Sr2NbMoO6 (P21/c, No. 14)
functional: r²SCAN+rVV10
calculated least direct gap: 0.63 eV

RbMoO3 (Fd-3m, No. 227), spin polarisation off
functional: r2SCAN meta-GGA
energy of formation: -2.02 eV/atom

TiPtAl (P-62m, No. 189)
functional: r2SCAN meta-GGA
energy of formation: -0.96 eV/atom

cubic RbNiF3
functional: r2SCAN meta-GGA
volume: 13.5 Å³/atom
experiment: RbNiF3 (P63/mmc): volume 14.10 Å³/atom (diffraction)

Cu4PtO5 (P2/m)
functional: r2SCAN meta-GGA
energy of formation: -0.71 eV/atom

Na4NiO4 (P-1)
functional: r2SCAN meta-GGA
density: 2.96 g/cm³
energy above competing phases: 32 meV/atom
cohesive energy: 3.60 eV/atom

Mn3Te2Se4 (P3m1, No. 156)
functional: r²SCAN+rVV10
calculated band gap: 0.00 eV

CsTl4F5 (P4/n)
functional: DFT (PBE)
volume: 25.8 Å³/atom

Gd2BeO4 (Pna21, No. 33)
functional: r2SCAN meta-GGA
largest atomic moment: 6.86 μB
magnetisation: 0.00 T
lead of parallel spins over the best other order: -2 meV per magnetic atom

LiNiH3 (Pm-3m, No. 221)
functional: r2SCAN meta-GGA
spin polarisation of a current along its best direction: 0.0 %
largest altermagnetic splitting: 0.00 eV
mean altermagnetic splitting: 0.000 eV

NaYF4 (I41/amd)
functional: HSE06 hybrid DFT
volume: 13.2 Å³/atom

Rb2MnO3 (C2/c), element: Mn
functional: PBEsol+U+V
mean U by linear response: 7.22 eV
mean V to the ligands by linear response: 1.16 eV
d share of the valence-band top by PBEsol+U+V: 0.0 %

RbNaNi2F6 (P4mm, No. 99)
functional: r²SCAN+U
volume: 13.0 Å³/atom

TaW2ReOs4B2 (P4/mbm, No. 127)
functional: DFT (PBE)
energy of formation: -0.12 eV/atom

CdSbAsO6 (P312)
functional: r²SCAN+rVV10
volume: 11.8 Å³/atom

EuPt2In (Cmc21, No. 36)
functional: DFT (PBE)
calculated band gap: 0.00 eV

Li2RaSnS4 (I-42m, No. 121)
functional: r2SCAN meta-GGA
density: 4.04 g/cm³
energy above competing phases: -26 meV/atom
cohesive energy: 3.88 eV/atom

LiHfIr2H6 (Fm-3m, No. 225)
functional: r2SCAN meta-GGA
shear modulus: 31 GPa
Young's modulus: 87 GPa

PdTl2Pb5 (I4/m, No. 87)
functional: r2SCAN meta-GGA
energy of formation: -0.06 eV/atom

K4NiO4 (I-4, No. 82)
functional: HSE06 hybrid DFT
largest atomic moment: 1.20 μB
magnetisation: 0.14 T

HfV2 (I41/amd, No. 141), spin polarisation off
functional: r2SCAN meta-GGA
density: 9.59 g/cm³
cohesive energy: 5.17 eV/atom
states at Fermi level: 2.236 per eV per atom
experiment: HfV2 (Laves C15, Fd-3m): density 9.3 g/cm³

NbBO4 (I41/amd)
functional: an optimally tuned hybrid (PBE-based)
tuned share of exact exchange at short range: 24.3 %
spread of the Wannier function that it's tuned on: 1.04 Å²

TaBr4 (C2/m, No. 12)
functional: r²SCAN+rVV10
net moment: 0.00 μB/atom

Fe3PdF12 (C2/c, No. 15)
functional: r²SCAN+U
volume: 12.6 Å³/atom

Mn5Co3As2 (P42/mmc)
functional: r2SCAN meta-GGA
largest atomic moment: 3.72 μB
magnetisation: 1.22 T
size of the spin polarisation at Fermi level: 38 %

Cs2HfF6 (P-3m1, No. 164)
functional: r²SCAN0
energy of formation: -3.80 eV/atom

KBa2GaSe4 (I-42m)
functional: r²SCAN+rVV10
energy of formation: -1.69 eV/atom

CsFeO2 (Pnma, No. 62)
functional: r²SCAN+U
lead of parallel spins over the best other order: -360 meV per magnetic atom

LiRh2Tl (Fm-3m, No. 225)
functional: r2SCAN meta-GGA
net moment: 0.00 μB/atom

LuMnFeO4 (P21/m, No. 11)
functional: r2SCAN meta-GGA
density: 6.71 g/cm³
energy above competing phases: 31 meV/atom
cohesive energy: 5.91 eV/atom

RbPbCl3 (Pnma, No. 62)
functional: DFT (PBEsol)
energy of formation: -1.54 eV/atom

CaBe(CO3)2 (C2, No. 5)
functional: r2SCAN meta-GGA
energy of formation: -2.22 eV/atom